DFT results

Within PBE, the (11-20) surface of PdPtTe2 (space group R3m) (8.0 Å film) is found to have a γ_surf of 0.6 J/m².
BaSrZrTiO6 (space group F-43m) was studied in PBE, where its ΘD (elastic) equals 563.8 K.
Within r2SCAN, a (101̄0)-oriented CaGa₂ surface (space group P6₃/mmc) (film thickness 7.7 Å) is found to have a WF of 4.6 eV.
A neutral S-on-Sn antisite in TiSnS4 (space group P-3m1) (24-atom cell, from the pure elements) was studied in optB86b-vdW (remark: doubtful: it includes the strain energy of another functional's geometry), where its formation energy equals 2.3 eV.
ordered Ba₀.₅Sr₀.₅C₂N₂S₂ (space group C2) was studied in PET-OMat-S (machine-learned potential), where its average volume per atom equals 22 Å³ per atom.
Within PW91, Sc₂Ge₂Te₅ (space group P3̄m1) is found to have a calculated largest eigenvalue gap in the neighborhood of the Fermi level of 0.627 eV and a calculated gap between the highest occupied and lowest unoccupied levels of 0.627 eV.
Within LDA, FeSe (space group P4/nmm) (remark: doubtful) is found to have an average volume per atom of 17 Å³ per atom. Experimentally, it has a volume of 19.68 Å³/atom (293 K, diffraction).
Within PBE+D3(BJ), Mo2SSe3 (space group C2/m) is found to have an average layer spacing d_avg of 6.299 angstrom.
Within MACE-MPA-0+D3(BJ) (machine-learned potential), a neutral O interstitial in Cu2O (space group Pn-3m) (24-atom cell, O-rich) is found to have a formation energy of -0.6 eV.
A neutral B-on-S antisite (site 1 of 3) in ordered K₁.₅Na₁.₅BS₃ (space group P1̄) (vs. pure elements, 28 atoms/cell) was studied in PBE (remark: doubtful: it includes the strain energy of another functional's geometry), where its formation energy equals 5.5 eV.
Within PBEsol, Mg₃As₂P₄ (space group P4̄3m) is found to have a mass per unit volume of 2.878 g/cc, a mean nearest-neighbor separation of 2.512 angstrom, a lattice parameter along the a axis of 5.848 angstrom and a mean As–neighbor distance (4 nearest neighbors) of 2.532 angstrom.
Within r2SCAN, a neutral Al vacancy (site 2 of 2) in ordered Sc₀.₂₅In₀.₂₅Al₀.₅N (space group P3m1) (vs. pure elements, 32 atoms/cell) is found to have a formation energy of 8.6 eV.